Calculated properties

Formula & Symmetry & Case & Method & Remark & Result & experimental value \\
\hline
HMnOBr & No. 26 & lattice fixed to that of HMnOCl & r²SCAN & - & largest on-site spin moment 4.507 μB & - \\
LaMoO4 & I41/amd & - & HSE06 & - & largest on-site spin moment 0.437 μB & - \\
KVSe2O8 & No. 12 & lattice fixed to that of KVS2O8 & SCAN & - & largest on-site spin moment 1.794 μB & - \\
CrVO4-type PVO4 & - & up-up-down-down magnetic structure & HSE03 & - & largest on-site spin moment 1.875 μB & PVO4 (Cmcm): ordered moment 0.8 μB (for V, at 2 K, by neutron diffraction, on a powder) \\
RuAg2Cu3 & No. 156 & under biaxial strain of -1.2% in the (0001) plane & PBEsol & doubtful & largest on-site spin moment 0.339 μB; elastic strain energy 4.689 meV per atom & - \\
RaSrCaFeS6 & F-43m & spins alternating (001) planes & HSE03 & - & largest on-site spin moment 2.986 μB & - \\
ZnCoS2 & No. 115 & lattice fixed to that of ZnCoSe2 & vdW-DF2 & - & largest on-site spin moment 2.092 μB & - \\
PdFeCl4 & No. 82 & magnetic configuration: parallel & WC & - & largest on-site spin moment 3.336 μB & - \\